Simulation summary

Crystal, Space group, System, Theory, Remark, Result, experimental value
Ta4NbC5, R-3m, "W substituting for Ta (site 1 of 2), 25% W", r²SCAN+rVV10, -, mean density of states in a window of roughly ±0.4 eV centred on EF 0.339 states/eV per atom, -
A-type yttrium oxide, -, "(0001) surface plane, 17.4 Å film", HSEsol, -, calculated energy band gap 5.62 eV, "bulk Y2O3 (cubic, Ia-3): band gap = 5.6 eV"
Ca2PI, "R-3m, No. 166", "(11-20) surface plane, 12.9 Å film", r2SCAN meta-GGA, -, EA 2.17 eV, -
Si2N2O (disilicon dinitride oxide), "Cmc21, No. 36", "neutral N monovacancy, 30-atom cell", DFT (PBE), -, net spin magnetisation per cell 1 Bohr magnetons; maximum local spin moment 0.422 Bohr magnetons, -
In2SiGeO7, "Cm, No. 8", -, MACE-MPA-0 (machine-learned potential), -, compression modulus 129 GPa, -
ScCoTeSe, "P3m1, No. 156", "(11-20) surface plane, 5.5 Å film", DFT-LDA, -, mean nearest-neighbour (NN) spacing 2.407 Å; slab thickness between the outermost nuclei 3.966 Å; minimum nearest-neighbour distance 2.234 Å, -
rock-salt niobium carbide, "Fm-3m, No. 225", "(110) surface plane, 6.3 Å film", MEAM (force field), -, E_surf 2.58 J m-2, NbC (Fm-3m): mean surface energy = 2.35 J/m²
TiNb3Ru6Al2, "P-3m1, No. 164", -, PET-OMat-S (machine-learned potential), -, Hill shear modulus 101.6 GPa; Young's modulus E in the Hill approximation 263.6 GPa; C11 351.5 GPa; C12 148.0 GPa; C13 150.4 GPa; C33 348.9 GPa, -
W2Mo5, "C2/m, No. 12", "(110) surface plane, 13.0 Å film", SevenNet-l3i5 (machine-learned potential), -, E_surf 3.23 J m-2, -
CuAuSn, "I4/mmm, No. 139", -, MACE-MPA-0 (machine-learned potential), -, mean atomic volume 18.9 Å3/atom, -
HfAl, "P-6m2, No. 187", "(11-20) surface plane, 10.7 Å film", DFT (PBEsol), doubtful: it includes the strain energy of another functional's geometry, E_surf 1.57 J m-2, -
Au9Cd3Sn2Pb, "R3, No. 146", -, DFT (PBEsol), -, mean atomic volume 20.9 Å3/atom, -
ordered InP0.5As0.5, "P3m1, No. 156", -, DFT (PBE), doubtful: it includes the strain energy of another functional's geometry, formation energy from the elements -0.21 eV/atom, -
MnNiAl2, P4/mmm, -, rev-vdW-DF2, -, total magnetic moment per atom 0.49 μB/atom, "Ni0.5Mn0.5Al (alloy, Pm-3m): saturation moment per atom = 0.385 μB (4 K, vibrating sample magnetometry)"
Pt3Se2Te4, Cm, -, SevenNet-l3i5 (machine-learned potential), -, mean atomic volume 26.1 Å3/atom, -
InCu2Sb, "P-6m2, No. 187", -, DFT (PBE), -, mean atomic volume 19.4 Å3/atom, -